GW (G₀W₀@HSE06) predicts that AuAlS2 (C2/c) ((001)-plane biaxial strain: +0.75%) has a calculated energy gap of 1.59 eV. MACE-MPA-0 (machine-learned potential) gives SrCaAgAs (F-43m) an atomic volume of 26.8 Å³/atom. vdW-DF-C09 gives BaCdAu2Ag (F222) a DOS near EF (about ±0.4 eV) of 0.395 states/eV per atom. PET-OMat-S (machine-learned potential) predicts that Rh3Ir (Pm-3m) has a lowest optical-branch frequency at the BZ center (negative for an imaginary mode) of 147.4 cm^-1. optB88-vdW gives AsSBr (P-1) a hole conductivity effective mass (directional harmonic mean) of 0.993 m0. DD-r2SCANH predicts that WAlO4 (C2/m) ((010)-plane biaxial strain: -1%) has a calculated direct band gap of 2.922 eV. rMS-RPBEl predicts that Sn2GeSi (Pmm2) has a DOS near EF (about ±0.2 eV) of 0.043 states/eV per atom. HSE06 gives Lu3GaN (Pm-3m) a DOS near EF (about ±0.2 eV) of 0.305 states/eV per atom. r2SCAN predicts that Zr3S4Se2 (Cm) (remark: doubtful: it includes the strain energy of another functional's geometry) has an E_form of -1.74 eV per atom. AM05 gives KNa2N9 (C2/m) a calculated energy gap of 4.01 eV. HSE06 predicts that B19 MoPt has a DOS near EF (about ±0.2 eV) of 0.419 states/eV per atom and an average vF of 5.546 10⁵ m/s. HSE06 predicts that sodium nickel oxide (NaNiO2) (P21/c) (+3% shear deformation between [100] and [010]) has a maximum spin magnetic moment on a single atom of 0.894 μ_B, a ΔE vs. the undeformed cell of 1.701 meV/atom and a tangential stress of 1.880 GPa. In the lab, unstrained NaNiO2 (monoclinic Jahn-Teller distorted layered structure, C2/m) shows an ordered moment of 1 μB (powder, for Ni, neutron diffraction). LDA gives LaRh2P2 (I4/mmm) a DOS near EF (about ±0.2 eV) of 0.718 states/eV per atom. optPBE-vdW predicts that TaMoRu4Pt2 (I4/mmm) has an atomic volume of 14.9 Å³/atom. DD-RSH-CAM gives AgMn2InTe4 (I-42m) ((001)-plane biaxial strain: +1.5%) a net magnetization of 0.00 μB/atom. MEAM (force field) gives Cr2Mn (Cmcm) ((010)-plane biaxial strain: +1.6%) a lowest optical-branch frequency at the BZ center (negative for an imaginary mode) of 103.3 cm^-1. r2SCAN+SOC predicts that CaLa2Ga3 (P4/mmm) has an E_form of -0.57 eV per atom. r2SCAN+rVV10 predicts that Pb2CdSn2S5 (R-3m) ((0001)-plane biaxial strain: +1.5%) has a ΔE vs. the undeformed cell of 3.041 meV/atom and a mean in-plane normal stress in the tension-positive convention of 1.332 GPa. MGGAC gives L12 PtNi3 ((110)-plane biaxial strain: +1%) a DOS near EF (about ±0.2 eV) of 1.150 states/eV per atom, an average vF of 2.903 10⁵ m/s, a spin polarization ratio near the Fermi energy of -73.25 % and a maximum spin magnetic moment on a single atom of 0.892 μ_B. MACE-MPA-0 (machine-learned potential) predicts that ScTiP (P4/nmm) has a lowest optical-branch frequency at the BZ center (negative for an imaginary mode) of 159.2 cm^-1. PET-OMAD-S (machine-learned potential) gives ScNi2P2 (P-3m1) (remark: without LO-TO splitting) an ω_max(Γ) of 388 cm^-1. HSE06+BSE gives cesium hexafluorohafnate (Cs2HfF6) (P-3m1) a lowest direct exciton binding energy of 3.073 eV, a lowest optically allowed excitonic transition energy of 6.874 eV and a real part of the complex refractive index at 589 nm with excitonic effects of 1.602. PBEsol predicts that zinc oxide (ZnO) (F-43m) has an atomic volume of 11.8 Å³/atom. Experiment gives ZnO (P63mc) a volume of 11.80 Å³/atom (diffraction). AM05+U predicts that ZnHg3Se4 (Cm) (remark: doubtful: it includes the strain energy of another functional's geometry) has an alloy formation enthalpy from the P63mc parent compounds ZnSe and HgSe of 21.26 meV/atom.